Simulation summary

r2SCAN+D3(BJ) gives rhombohedral Hg2STe [No. 160] a density of states within about 0.2 eV of the Fermi energy of 0.063 states/eV per atom.

revPBE gives rock-salt germanium carbide (001) [No. 225] (8.7 Å film) (remark: doubtful) a density of states within about 0.2 eV of the Fermi energy of 0.422 states/eV per atom.

PBEsol predicts that B32 LiZn (111) (14.0 Å film) (remark: doubtful) has a density of states within about 0.2 eV of the Fermi energy of 0.349 states/eV per atom.

PBEsol predicts that hexagonal HfWN2 [No. 187] has a density of states within about 0.2 eV of the Fermi energy of 0.297 states/eV per atom and a Fermi velocity averaged over the Fermi surface of 2.698 10⁵ m/s.

rSCAN gives a (110) film of WGeSi (about 12 Å thick, with Pt for the outermost Ge) a density of states within about 0.2 eV of the Fermi energy of 0.498 states/eV per atom.

r2SCAN+SOC gives the (100) surface of Cu2TlSe2 [I4/mmm] (7.6 Å film) a density of states within about 0.2 eV of the Fermi energy of 0.495 states/eV per atom.

PBEsol gives the (10-10) surface of silver subfluoride (Ag2F) [No. 164] (12.7 Å film) a density of states within about 0.2 eV of the Fermi energy of 0.112 states/eV per atom.

RPBE predicts that rhombohedral AlCu (11-20) [No. 166] (8.3 Å film) (remark: doubtful) has a density of states within about 0.2 eV of the Fermi energy of 0.479 states/eV per atom.

PBEsol gives orthorhombic PtPd3Ni2Si3 (010) [No. 38] (15.9 Å film) a density of states within about 0.2 eV of the Fermi energy of 0.296 states/eV per atom.

WC gives cubic Li2AuGa [No. 216] a density of states within about 0.2 eV of the Fermi energy of 0.282 states/eV per atom and a Fermi velocity averaged over the Fermi surface of 10.87 10⁵ m/s.

PBEsol gives L12 LuGa3 (111) (7.2 Å film) (remark: doubtful) a density of states within about 0.2 eV of the Fermi energy of 0.584 states/eV per atom.

PBEsol predicts that orthorhombic AlW2 (001) [No. 69] (13.1 Å film) has a density of states within about 0.2 eV of the Fermi energy of 0.834 states/eV per atom.

PBE gives a sheet of rhombohedral PbTiTe3 [No. 160] (1 layer) a density of states within about 0.2 eV of the Fermi energy of 0.528 states/eV per atom.

LDA gives orthorhombic palladium monosilicide (001) (12.2 Å film) a density of states within about 0.2 eV of the Fermi energy of 0.404 states/eV per atom.

PBEsol gives orthorhombic Fe2CoPd (001) [No. 63] (8.1 Å film) a density of states within about 0.2 eV of the Fermi energy of 0.869 states/eV per atom, a spin polarization around the Fermi energy of -62.29 % and a highest spin moment of any atom of 3.002 Bohr magnetons.

LDA predicts that tetragonal RhNiAl2 [No. 123] has a density of states within about 0.2 eV of the Fermi energy of 0.438 states/eV per atom and a Fermi velocity averaged over the Fermi surface of 4.534 10⁵ m/s.

PBE predicts that B33 ZrNi (110) (6.3 Å film) has a density of states within about 0.2 eV of the Fermi energy of 0.989 states/eV per atom.

r2SCAN+rVV10 predicts that a sheet of CdI2-type platinum(IV) selenide (3 layers) (remark: doubtful) has a density of states within about 0.2 eV of the Fermi energy of 0.120 states/eV per atom.

PBE gives orthorhombic CoFe (010) [No. 65] (4.0 Å film) a density of states within about 0.2 eV of the Fermi energy of 0.858 states/eV per atom, a spin polarization around the Fermi energy of -66.54 % and a highest spin moment of any atom of 2.827 Bohr magnetons.

r2SCAN gives Ba3Al2Si2 [Immm] a density of states within about 0.2 eV of the Fermi energy of 0.410 states/eV per atom.

LDA predicts that CaF2-type cobalt disilicide has a density of states within about 0.2 eV of the Fermi energy of 0.343 states/eV per atom and a Fermi velocity averaged over the Fermi surface of 7.531 10⁵ m/s.

r2SCAN gives a sheet of monoclinic MoReS4 [No. 12] (1 layer) a density of states within about 0.2 eV of the Fermi energy of 0.479 states/eV per atom.

PBEsol gives the (10-10) surface of TaN [P-62m] (12.0 Å film) a density of states within about 0.2 eV of the Fermi energy of 0.340 states/eV per atom.

PBEsol+SOC predicts that rock-salt indium(III) arsenide (001) (14.1 Å film) has a density of states within about 0.2 eV of the Fermi energy of 0.589 states/eV per atom.

PBE predicts that the (001) surface of AgFeAs [P4/nmm] (12.2 Å film) (remark: doubtful) has a density of states within about 0.2 eV of the Fermi energy of 0.514 states/eV per atom.

r2SCAN gives a (110) film of Mo (molybdenum) (about 9 Å thick) a density of states within about 0.2 eV of the Fermi energy of 0.878 states/eV per atom.

PBE gives tetragonal CrAu4 [No. 87] a density of states within about 0.2 eV of the Fermi energy of 0.495 states/eV per atom, a spin polarization around the Fermi energy of 27.04 % and a highest spin moment of any atom of 3.348 Bohr magnetons. In experiments on it, the ordered moment is 3.2 μB (Au4X structure, for Cr, literature magnetic measurement).

PBE gives rhombohedral ZrTaC2 (10-10) [No. 166] (3.7 Å film) a density of states within about 0.2 eV of the Fermi energy of 0.356 states/eV per atom.

RPBE gives the (110) surface of SrZn2Ag [P4/mmm] (7.3 Å film) a density of states within about 0.2 eV of the Fermi energy of 0.575 states/eV per atom.

LDA gives the (11-20) surface of Ti2CN [R-3m] (6.0 Å film) a density of states within about 0.2 eV of the Fermi energy of 0.563 states/eV per atom.

PBE predicts that a (100) film of TaZrN (about 8 Å thick, with Al for the outermost Zr) has a density of states within about 0.2 eV of the Fermi energy of 0.502 states/eV per atom.

PBEsol predicts that the (001) surface of orthorhombic MnAs (manganese monoarsenide) [No. 62] (11.9 Å film) (remark: doubtful) has a density of states within about 0.2 eV of the Fermi energy of 0.660 states/eV per atom.